DFT results

B3LYP gives Cs2HgSe2 [Pbam] an E_form of -1.02 eV/atom.
r²SCAN+D3 gives corundum-type Mg4Nb2O9 an E_form of -3.03 eV/atom. When Mg4Nb2O9 (P-3c1) is measured, the formation enthalpy is -4424 kJ/mol (powder, DSC heat of reaction of MgO with Nb2O5).
OFR2 predicts that tetragonal CeC2 has a total magnetic moment per atom of 0.00 μB/atom.
RPBE gives BaMnF4 [Cmc21] an isotropic shear modulus of 17.3 GPa, an aggregate Young's modulus of 46.2 GPa, an isotropic Poisson ratio ν of 0.333, an elastic stiffness c11 of 97.5 GPa, an elastic stiffness c12 of 29.5 GPa and an elastic stiffness c13 of 46.8 GPa.